| formula | symmetry | expt. | functional | result |
|---|---|---|---|---|
| RbCr3O5 | #11 | - | HSE06 | calculated VBM–CBM gap 4.04 eV |
| TiNi3-type ThPd3(10-10) | - | - | r²SCAN | E_surf 1.46 J/m² |
| Rb2HfTe3 | #14 | - | r²SCAN+rVV10 | V/N 37.9 Å3/atom |
| LaBN2 | #167 | LaBN2 (P-1): volume = 12.64 Å³/atom (diffraction) | HSE06 | V/N 12.9 Å3/atom |
| AgCu6O8 | #31 | - | r²SCAN | V/N 11.8 Å3/atom |
| Li7BiSe2 | #12 | - | HSE06 | calculated VBM–CBM gap 1.50 eV |
| ZnHfN2 | #156 | - | derived from a search for surface states (r²SCAN) | surface band gap as a percentage of the bulk gap at the semi-local level 92 % |
| Ba7Nb2O12 | #155 | - | r²SCAN | calculated VBM–CBM gap 3.58 eV |